Simulation summary

crystal & space group & case & functional & remark & result & experiment \\
\hline
GaAl2N3 & Imm2 & - & DFT (r2SCAN) & - & mean atomic volume 10.7 Å^3/atom & - \\
Zr2GeO6 & P321 & - & DFT (r2SCAN) & - & Wulff-averaged surface energy 1.38 J m-2; proportion of the equilibrium particle surface occupied by the dominant facet type 63 %; flatness of the Wulff construction 1.01; degree of elongation of the equilibrium particle shape 1; sphericity of the Wulff shape 0.96; nanoparticle formation energy (size 5 nm) -2.934 eV per atom & - \\
Ag$_{2}$HgGeS$_{4}$(103) surface & I-42m & - & DFT (r2SCAN) & - & γ$_{surf}$ 0.37 J m-2 & - \\
LiGa$_{5}$S$_{8}$ & C2 & - & r²SCAN+rVV10 & - & elastic shear modulus 28 GPa; elastic modulus (E) 71 GPa & - \\
Zr24Sn7RuO64 & P-43m & - & DFT (r2SCAN) & - & formation enthalpy -3.20 eV per atom & - \\
α-platinum dioxide & P-3m1 & - & DFT (r2SCAN) & - & bulk modulus B$_{0}$ 73 GPa & PtO2 (Pa-3): bulk modulus 314 GPa \\
In(NO$_{3}$)(OH)F(001) surface & C2/m & - & r²SCAN+rVV10 & the crystal distorts in a learned potential & semi-local DFT ionization potential (IP) 7.91 eV; electron affinity E$_{ea}$ calculated with a semilocal XC functional 4.10 eV & - \\
LiTaO2 & P-6m2 & - & DFT (r2SCAN) & - & magnetic moment per atom 0.00 Bohr magnetons per atom & - \\
Ag$_{2}$HfI$_{2}$Cl$_{4}$ & P2/c & - & G0W0 with spin-orbit coupling & - & calculated energy gap 3.33 eV & - \\
Ba$_{3}$NiO$_{4}$ & R-3 & neutral oxygen-site vacancy (V$_{\mathrm{O}}$) & r²SCAN+U & - & change in net magnetic moment per vacancy 2 Bohr magnetons & - \\
Ca$_{2}$Cu$_{9}$Ti$_{8}$Ru$_{4}$O$_{36}$ & Immm & - & DFT (r2SCAN) & - & crystal density 5.56 g/cc; formation energy with respect to competing phases 12 meV per atom; cohesive energy of the solid 5.53 eV per atom; density of states at the Fermi energy 0.15 per eV per atom & - \\
Zr$_{2}$Au$_{2}$C(0001) surface & P-3m1 & - & DFT (r2SCAN) & - & E$_{ads}$(F) from r2SCAN -0.52 eV & - \\
Hf$_{2}$(CN$_{2}$)N$_{2}$(10-11) surface & P-3m1 & - & r²SCAN+rVV10 & - & semi-local DFT ionization potential (IP) 5.79 eV; electron affinity E$_{ea}$ calculated with a semilocal XC functional 2.97 eV & - \\
Zn$_{3}$Be$_{4}$O$_{7}$ & P2$_{1}$ & - & DD-RSH-CAM with spin-orbit coupling & - & calculated smallest vertical gap relative to the band gap E$_{g}$, both from DD-RSH-CAM 0.00 eV & - \\
aluminum oxyhydroxide & Pnma & - & DFT (r2SCAN) & - & elastic shear modulus 87 GPa; elastic modulus (E) 215 GPa & AlO(OH) (Pmn21): shear modulus 145.2 GPa (single crystal, Brillouin scattering) \\
Zr2NbC3 & C2/m & - & DFT (r2SCAN) & - & mean atomic volume 12.4 Å^3/atom & - \\